LiBa4Ta3O12 (P63mc): theory against experiment

### Volume
| source | value | notes |
|---|---|---|
| PBE0 | 13.89 Å³/atom | calculated |
| DFT-LDA | 13.28 Å³/atom | calculated |
| HSE06+D3 | 13.47 Å³/atom | calculated |
| BLYP | 14.76 Å³/atom | calculated |
| r2SCAN meta-GGA | 13.93 Å³/atom | calculated |
| r²SCAN+D4 | 13.85 Å³/atom | calculated |
| DFT (PBE) | 14.24 Å³/atom | calculated |
| B3LYP | 14.35 Å³/atom | calculated |
| DFT (PBEsol) | 13.68 Å³/atom | calculated |
| revPBE | 14.58 Å³/atom | calculated |
| PBE+D3 | 13.92 Å³/atom | calculated |
| r²SCANh | 13.85 Å³/atom | calculated |
| HSE06 hybrid DFT | 13.89 Å³/atom | calculated |
| HSEsol | 13.52 Å³/atom | calculated |
| measured | 13.91 Å³/atom | diffraction |

### Lattice constant c
| source | value | notes |
|---|---|---|
| PBE0 | 19.13 Å | calculated |
| B3LYP | 19.35 Å | calculated |
| BLYP | 19.54 Å | calculated |
| DFT (PBE) | 19.29 Å | calculated |
| DFT (PBEsol) | 19.03 Å | calculated |
| r2SCAN meta-GGA | 19.14 Å | calculated |
| r²SCAN0 | 19.06 Å | calculated |
| HSE06 hybrid DFT | 19.14 Å | calculated |
| DFT-LDA | 18.83 Å | calculated |
| revPBE | 19.45 Å | calculated |
| r²SCAN+D3 | 19.07 Å | calculated |
| HSE06+D3 | 18.92 Å | calculated |
| r²SCAN+rVV10 | 19.06 Å | calculated |
| PBE+D3 | 19.14 Å | calculated |
| measured | 19.085 Å | diffraction |

### Lattice constant a
| source | value | notes |
|---|---|---|
| HSEsol | 5.739 Å | calculated |
| DFT (PBE) | 5.839 Å | calculated |
| PBE0 | 5.79 Å | calculated |
| r²SCAN0 | 5.771 Å | calculated |
| r2SCAN meta-GGA | 5.798 Å | calculated |
| DFT-LDA | 5.706 Å | calculated |
| RPBE | 5.899 Å | calculated |
| revPBE | 5.883 Å | calculated |
| BLYP | 5.907 Å | calculated |
| DFT (PBEsol) | 5.762 Å | calculated |
| HSE06+D3 | 5.734 Å | calculated |
| B3LYP | 5.852 Å | calculated |
| revPBE+D3 | 5.803 Å | calculated |
| HSE06 hybrid DFT | 5.791 Å | calculated |
| measured | 5.802 Å | 8H perovskite |